Computed values

compound; space group; case; method; result; measured
beta-Y2Si2O7; C2/m; Ga substituting for Si, 25% Ga; r²SCAN; "a-axis length 6.863 Å; length of lattice vector b 9.152 Å; c-axis length 4.841 Å; doped-site bond distance d_avg, averaged over the 4 nearest neighbours 1.815 Å; atomic volume change ΔΩ/Ω_0 3.482 %"; -
Ge1 Si1 W1; -; (110)-oriented film, about 9 Å thick; PBE; "a-axis length 4.647 Å; length of lattice vector b 8.081 Å; ⟨d_NN⟩ 2.561 Å; z_max − z_min of the atomic positions 7.388 Å"; -
Mg2STe; P3m1; Br substituting for Te, 25% Br; LDA; "a-axis length 4.169 Å; c-axis length 6.979 Å; doped-site bond distance d_avg, averaged over the 4 nearest neighbours 2.715 Å; atomic volume change ΔΩ/Ω_0 -1.952 %"; -
As2 Nb3 P4 Ta3; Cm, #8; -; PBE; "a-axis length 12.02 Å; length of lattice vector b 3.363 Å; c-axis length 10.21 Å; interaxial angle β in the conventional cell 106.5 °"; -
C1 Ta1; I4/mmm, #139; N-on-C substitution (NC), under -1.6% of biaxial strain in the (001) plane, 1 in 16; PBE; "a-axis length 3.116 Å; c-axis length 4.491 Å; doped-site bond distance d_avg, averaged over the 6 nearest neighbours 2.277 Å; atomic volume change ΔΩ/Ω_0 -0.041 %"; -
geikielite (MgTiO3); R-3; -; PBEsol; "a-axis length 5.050 Å; c-axis length 13.85 Å; D_calc 3.913 g/cm3; ⟨d_NN⟩ 1.901 Å; mean bond length at the Ti site for 6-fold coordination 1.980 Å"; a = 5.054, c = 13.905 Å (geikielite, powder, 298 K, after cooling from 890 C, X-ray diffraction), density = 3.896 g/cm³ (geikielite, rhombohedral, X-ray)
Ge5 Si3 Sn2; Cm, #8; Sb-on-Sn substitution (SbSn) (site 1 of 2), 1 in 6; PBE; "a-axis length 13.69 Å; length of lattice vector b 4.161 Å; c-axis length 10.15 Å; doped-site bond distance d_avg, averaged over the 4 nearest neighbours 2.695 Å; atomic volume change ΔΩ/Ω_0 1.606 %"; -
Ba1 Ca1 O6 Ti2; P4/mmm, #123; -; PBEsol; "a-axis length 3.919 Å; c-axis length 7.819 Å; D_calc 5.105 g/cm3; ⟨d_NN⟩ 2.100 Å; mean bond length at the Ca site for 12-fold coordination 2.720 Å"; -
In2 Li3; R3̄m, #166; -; r²SCAN; "a-axis length 4.738 Å; c-axis length 14.62 Å; D_calc 4.390 g/cm3; ⟨d_NN⟩ 2.852 Å; mean bond length at the Li site for 8-fold coordination 2.902 Å"; a = 4.74, c = 14.7 Å (single crystal, single-crystal X-ray diffraction)
Bi1 P2 Sn1 Sr2; P4mm, #99; -; PBE; "a-axis length 4.445 Å; c-axis length 9.112 Å; D_calc 5.210 g/cm3; ⟨d_NN⟩ 2.708 Å; shortest interatomic distance 2.501 Å"; -
Sr3CdF8; Pm-3m; Ca substituting for Cd, 1 in 4; PBE; "a-axis length 5.769 Å; doped-site bond distance d_avg, averaged over the 8 nearest neighbours 2.444 Å; atomic volume change ΔΩ/Ω_0 0.162 %"; -
Ge9Si; R3m; As substituting for Ge (site 4 of 9), 1 in 36; LDA; "a-axis length 3.978 Å; c-axis length 48.34 Å; doped-site bond distance d_avg, averaged over the 4 nearest neighbours 2.470 Å; atomic volume change ΔΩ/Ω_0 0.895 %"; -
Ta2NbN3; P-62c; -; r²SCAN; "a-axis length 5.215 Å; c-axis length 5.827 Å"; -
Ir1 Ru1 Si4; P4/mmm, #123; -; PBE; "a-axis length 3.922 Å; c-axis length 6.011 Å"; -
C1b NiMnSb; -; -; PBEsol; a-axis length 5.820 Å; a = 5.92 Å (C1_b half-Heusler)
Ge1 O4 Si1; I4₁md, #109; -; PBEsol; "a-axis length 6.099 Å; c-axis length 5.568 Å; D_calc 5.283 g/cm3; ⟨d_NN⟩ 1.788 Å; shortest interatomic distance 1.764 Å"; -
cubic BaZrO₃; -; Ni-on-Zr substitution (NiZr), 1 in 7; PBE; "a-axis length 4.184 Å; doped-site bond distance d_avg, averaged over the 6 nearest neighbours 1.985 Å; atomic volume change ΔΩ/Ω_0 -3.281 %"; -
Al1 Cl2 Cr1 O2; Pmm2, #25; Co-on-Cr substitution (CoCr), 1 in 4; rev-vdW-DF2; "a-axis length 3.179 Å; length of lattice vector b 3.708 Å; c-axis length 7.779 Å; doped-site bond distance d_avg, averaged over the 4 nearest neighbours 2.067 Å; atomic volume change ΔΩ/Ω_0 -0.631 %"; -
rhombohedral perovskite KNbO₃; -; Hf-on-Nb substitution (HfNb), 1 in 7; PBEsol; "a-axis length 5.677 Å; c-axis length 6.957 Å; doped-site bond distance d_avg, averaged over the 6 nearest neighbours 2.073 Å; atomic volume change ΔΩ/Ω_0 0.959 %"; -
Au2 Cs1 Rb1 Se2; Amm2, #38; -; PBE; "a-axis length 7.278 Å; length of lattice vector b 7.168 Å; c-axis length 8.678 Å; D_calc 5.651 g/cm3; ⟨d_NN⟩ 2.831 Å; shortest interatomic distance 2.450 Å"; -
Ga1 In3 Se2 Te2; P3m1, #156; Al-on-In substitution (AlIn) (next to 1 In and 3 Se), 1 in 12; PBE+D3(BJ); "a-axis length 4.099 Å; c-axis length 16.91 Å; doped-site bond distance d_avg, averaged over the 4 nearest neighbours 2.529 Å; atomic volume change ΔΩ/Ω_0 -1.040 %"; -
Pb1 Ti3; -; (0001)-oriented film, about 10 Å thick; PBEsol; "a-axis length 5.903 Å; ⟨d_NN⟩ 2.783 Å; z_max − z_min of the atomic positions 7.840 Å"; -
Ge3 S2 Sn2 Te3; Cm, #8; -; PBEsol; "a-axis length 7.253 Å; length of lattice vector b 4.126 Å; c-axis length 16.92 Å; D_calc 5.965 g/cm3; ⟨d_NN⟩ 2.752 Å; interaxial angle β in the conventional cell 97.31 °"; -
Ga1 Mg1 Ni2; Fm3̄m, #225; Mn-on-Mg substitution (MnMg), 1 in 8; r²SCAN; "a-axis length 5.840 Å; doped-site bond distance d_avg, averaged over the 8 nearest neighbours 2.482 Å; atomic volume change ΔΩ/Ω_0 -0.427 %"; -
Ni3 Pt1 Si4; Pm, #6; -; PBE; "a-axis length 5.286 Å; length of lattice vector b 3.425 Å; c-axis length 5.762 Å; interaxial angle β in the conventional cell 90.21 °"; -
MgCdZn4O5Cl; P1; far pair; PBEsol; "a-axis length 6.543 Å; length of lattice vector b 6.525 Å; c-axis length 8.973 Å; shortest Cl–Cl distance 4.669 Å"; -
As1 Ga1 In1 Sb1; Pmm2, #25; -; PBEsol; "a-axis length 4.286 Å; length of lattice vector b 4.330 Å; c-axis length 6.120 Å"; -
FeB-type TiSi; Pnma; Nb substituting for Ti, 6.25% Nb; PBE; "a-axis length 6.532 Å; length of lattice vector b 3.653 Å; c-axis length 5.014 Å; doped-site bond distance d_avg, averaged over the 7 nearest neighbours 2.652 Å; atomic volume change ΔΩ/Ω_0 0.226 %"; -
LiYCu4; F-43m; Fe substituting for Cu, 1 in 16; PBEsol; "a-axis length 7.043 Å; doped-site bond distance d_avg, averaged over the 6 nearest neighbours 2.463 Å; atomic volume change ΔΩ/Ω_0 -0.257 %"; -
Co1 Rh1; R3̄m, #166; Ag-on-Rh substitution (AgRh), 1 in 16; PBE; "a-axis length 2.651 Å; c-axis length 12.77 Å; doped-site bond distance d_avg, averaged over the 12 nearest neighbours 2.680 Å; atomic volume change ΔΩ/Ω_0 0.860 %"; -
HfZrTiN3; I4mm; O substituting for N (next to 4 Hf, 1 Ti and 1 Zr), 6.67% O; PBE; "a-axis length 3.171 Å; c-axis length 13.49 Å; doped-site bond distance d_avg, averaged over the 6 nearest neighbours 2.335 Å; atomic volume change ΔΩ/Ω_0 0.209 %"; -
Al4 Ga1 Sb5; Cm, #8; Cd-on-Al substitution (CdAl) (site 1 of 2), 1 in 12; PBEsol; "a-axis length 7.536 Å; length of lattice vector b 21.85 Å; c-axis length 4.354 Å; doped-site bond distance d_avg, averaged over the 4 nearest neighbours 2.755 Å; atomic volume change ΔΩ/Ω_0 0.678 %"; -